| formula | symmetry | case | method | remark | result | experimental value |
|---|---|---|---|---|---|---|
| tetragonal zinc cadmium oxide (ZnCdO₂) | P4/mmm, No. 123 | (110)-oriented surface, 4.5 Å thick layer | LDA+U | doubtful: it includes the strain energy of another functional's geometry | γ_surf 0.75 J/m2 | - |
| monoclinic Nb₂AsP | Pc, No. 7 | - | r2SCAN+D3(BJ)-ATM | - | cell volume per atom 16.6 Å^3/atom | - |
| hexagonal boron monoarsenide | P6₃/mmc, No. 194 | free-standing 2D crystal, 2 ML | rev-vdW-DF2 | - | electron affinity 4.84 eV | - |
| face-centered cubic platinum | - | - | DFT-PBEsol | - | bulk modulus B0 290 GPa | bulk modulus 278 GPa |
| beta-Si3N4 | P63/m | O substituting for N (site 2 of 2), 4.17% O | DFT-PBE | - | calculated maximum gap around the Fermi energy 4.289 eV; calculated energy separation between the highest filled and lowest empty states 0.000 eV | undoped Si3N4 (amorphous): band gap 5.0 eV (stoichiometric) |
| Zn2GeSiN4 | Pc | neutral N vacancy (site 2 of 4), 32-atom cell, from the pure elements | DFT-PBE | - | energy of formation 3.71 eV | - |
| VTiCN | R3m | (11-20) surface, 5.8 Å film | vdW-DF2 | doubtful: it includes the strain energy of another functional's geometry | γ_surf 2.47 J/m2 | - |
| NaAgCo2O4 | C2/m | (010) surface, 4.3 Å film | DFT-r2SCAN | - | electron work function 4.09 eV | - |